A (1 1 0)-oriented surface of TiCo2Hg [Fm-3m] (8.6 Å thick) was studied in r2SCAN meta-GGA, where its near-Fermi-level density of states (DOS, window half-width ≈ 0.2 eV) equals 0.896 states/eV per atom.
Si3Ge [P-4m2] was studied in GFN1-xTB (tight binding), where its cell volume per atom equals 22.6 A^3/atom.
In the lab, CoAl (Pm-3m) shows a formation enthalpy of -26 kcal/mol (298 K). cobalt monoaluminide [C2/m] was studied in DFT-LDA (remark: doubtful: it includes the strain energy of another functional's geometry), where its enthalpy of formation equals -0.49 eV/atom.
A (110) film of AlSb (about 9 Å thick) was studied in HSE06@PBE, where its ionization energy equals 5.15 eV.
Measurements on PtSn4 (orthorhombic PtSn4, Ccce) find a work function of 4.7 eV (film, (010) face, photoemission secondary electron cut-off). A (0 0 1)-oriented surface of PtSn4 [Ccce] (12.8 Å thick) was studied in r2SCAN+SOC, where its work function φ equals 4.38 eV.
Within DFT (PBE), a (010) film of calcium diantimonide (thickness of about 9 Å, with substitution of the outermost Ca by Eu) is found to have a work function φ of 3.61 eV.
The (001) surface of orthorhombic SrSnO3 [Pnma] (5.8 Å film) was studied in PBE+D3, where its CBM depth below vacuum equals 3.37 eV.
A sheet of boron monophosphide was studied in HSE06@PBE, where its calculated band gap Eg equals 1.36 eV.
OsFeSb3As [Pm] was studied in PET-OMat-S (machine-learned potential), where its cell volume per atom equals 20.0 A^3/atom.
A neutral missing titanium atom in tetragonal perovskite barium metatitanate (supercell of 40 atoms) was studied in optB86b-vdW, where its total spin magnetic moment of the cell equals 3.954 Bohr magnetons and its maximum local spin moment equals 0.455 Bohr magnetons.
A sheet of BiSbSe2Te [R3m] (1 layer) was studied in HSE06@PBE, where its ionization energy equals 5.81 eV.
Within DFT (PBE), a neutral oxygen self-interstitial in cubic strontium titanium trioxide [Pm-3m] (supercell of 40 atoms) is found to have a total spin magnetic moment of the cell of 2 Bohr magnetons and a maximum local spin moment of 1.088 Bohr magnetons.